Simulation summary

Task: estimate the B1WC result for BaAuO2 (space group C2/m).
Answer: calculated VBM–CBM gap 2.6 eV

Task: estimate the DFT-PBEsol result for NaAgCaSnS₄ (space group I4̄, No. 82).
Answer: compression modulus 41 GPa

Q: What does DFT (r2SCAN) give for ordered Al₀.₇₅Ga₀.₂₅P₀.₅As₀.₅ (space group Amm2, No. 38) (under uniaxial strain of +0.8% in the [100] direction)?
A: The εs is 11.

Q: What does DFT-PBEsol give for ZrHfNiSi₃ (space group Amm2, No. 38) (remark: without LO-TO splitting)?
A: The top zone-centre optical mode is 377 cm-1.

Q: What does DFT (r2SCAN) give for SrCuZn₂In (space group Imm2, No. 44) (constrained to the SrAgZn₂In lattice)?
A: The ρ(300 K) is 21 micro-ohm cm.

Q: What does rev-vdW-DF2 give for BN (space group Fmm2, No. 42) (+1% equibiaxial strain in (010))?
A: The calculated lowest direct bandgap is 4.423 eV.
When BN (hexagonal (h-BN), P63/mmc) is measured, the smallest direct gap is 6.45 eV (film, doped, 300 K, photocurrent excitation spectroscopy).

Task: estimate the PET-OMat-S (machine-learned potential) result for WV2N (space group C2/m).
Answer: GH 111.8 GPa, polycrystalline Young's modulus (Hill) 292.8 GPa, Hill-averaged Poisson ratio 0.309, polycrystalline longitudinal elastic wave velocity vl 6.236 km s⁻¹, transverse wave speed cT in a polycrystalline solid 3.277 km s⁻¹ and Debye temperature from elastic constants 477.2 K

Q: What does r2SCAN+D3(BJ) give for VZrPtS6 (space group P3m1)?
A: The magnetic moment is 0.1 Bohr magnetons per atom.

Q: What does vdW-DF2 give for La2Ir3Ge (space group R-3m)?
A: The min. optical phonon freq. at Γ (imag. as negative) is -45.73 cm-1.

Q: What does DFT (r2SCAN) give for hcp Ca (space group P6₃/mmc, No. 194)?
A: The volume is 44 Å³/atom.
Experiment gives Ca (Fm-3m) a volume of 43.63 Å³/atom (299 K, diffraction).

Task: estimate the LAK result for A15 V₃Co (remark: doubtful: the average over energy may be far from the value at the Fermi level itself, and can even change the other way).
Answer: D(E) averaged from about 0.2 eV below to about 0.2 eV above EF 0.654 states/eV per atom

Task: estimate the DFT (r2SCAN) result for YRhCoP₂ (space group I4̄m2, No. 119) (constrained to the CaRhCoP₂ lattice).
Answer: mean NN distance 2.469 Å and ⟨d⟩ from the Y site to its 16 NNs 3.068 Å